Compound  Symmetry  Method  ΔEf [eV per atom]  experiment
cubic Ni2ZrSn  Fm-3m  revPBE  -0.48  -
perovskite NaMgF3  Pnma  r2SCAN  -3.54  formation enthalpy -1702 kJ/mol (powder, 298 K, precipitation calorimetry)
alpha-TiAu  -  rev-vdW-DF2  -0.46  -
cotunnite-type SrH2  Pnma  HSE06+D3  -0.69  formation enthalpy -176.8 kJ/mol (orthorhombic)